Simulation summary

AsBeN (space group Pnma, orthorhombic)
functional: the learned potential PET-MAD, at its own relaxed structure and not DFT's
equilibrium volume predicted by a machine-learned interatomic potential: 11.94 Å^3/atom
MLIP formation energy (MLIP-relaxed structures): -0.418 eV/atom
energy relative to competing phases from a machine-learning potential at its own optimized geometries: 260 meV per atom

La$_{2}$O$_{9}$U$_{2}$ (space group P$\bar{3}$m1, trigonal)
functional: the learned potential PET-OMATPES, at its own relaxed structure and not DFT's
equilibrium volume predicted by a machine-learned interatomic potential: 13.91 Å^3/atom
MLIP formation energy (MLIP-relaxed structures): -3.530 eV/atom
energy relative to competing phases from a machine-learning potential at its own optimized geometries: 32 meV per atom

Li5La2Ni2N4 (space group I4/mmm)
functional: the learned potential PET-OMATPES, at its own relaxed structure and not DFT's
equilibrium volume predicted by a machine-learned interatomic potential: 14.99 Å^3/atom
MLIP formation energy (MLIP-relaxed structures): -0.755 eV/atom
energy relative to competing phases from a machine-learning potential at its own optimized geometries: 2 meV per atom

CuGaF5 (space group C2/m)
functional: the learned potential PET-MAD, at its own relaxed structure and not DFT's
equilibrium volume predicted by a machine-learned interatomic potential: 12.19 Å^3/atom
MLIP formation energy (MLIP-relaxed structures): -2.363 eV/atom
energy relative to competing phases from a machine-learning potential at its own optimized geometries: 28 meV per atom

Cl$_{4}$O$_{4}$S$_{3}$ (space group P1, triclinic)
functional: the learned potential PET-MAD, at its own relaxed structure and not DFT's
equilibrium volume predicted by a machine-learned interatomic potential: 27.62 Å^3/atom
MLIP formation energy (MLIP-relaxed structures): -0.646 eV/atom
energy relative to competing phases from a machine-learning potential at its own optimized geometries: 108 meV per atom

NaCl (space group P-1)
functional: the learned potential PET-MAD, at its own relaxed structure and not DFT's
equilibrium volume predicted by a machine-learned interatomic potential: 34.82 Å^3/atom
MLIP formation energy (MLIP-relaxed structures): -2.011 eV/atom
energy relative to competing phases from a machine-learning potential at its own optimized geometries: 92 meV per atom
lab value: NaCl (Fm-3m): volume 22.43 Å³/atom (diffraction), formation enthalpy -411 kJ/mol (298 K, bomb calorimetry)

Tm5CuAl2 (space group I4/mcm)
functional: the learned potential PET-OMat, at its own relaxed structure and not DFT's
equilibrium volume predicted by a machine-learned interatomic potential: 24.36 Å^3/atom
MLIP formation energy (MLIP-relaxed structures): -0.235 eV/atom
energy relative to competing phases from a machine-learning potential at its own optimized geometries: 63 meV per atom

BiCaNb (space group P4/nmm, tetragonal)
functional: the learned potential PET-MAD, at its own relaxed structure and not DFT's
equilibrium volume predicted by a machine-learned interatomic potential: 25.54 Å^3/atom
MLIP formation energy (MLIP-relaxed structures): -0.374 eV/atom
energy relative to competing phases from a machine-learning potential at its own optimized geometries: 255 meV per atom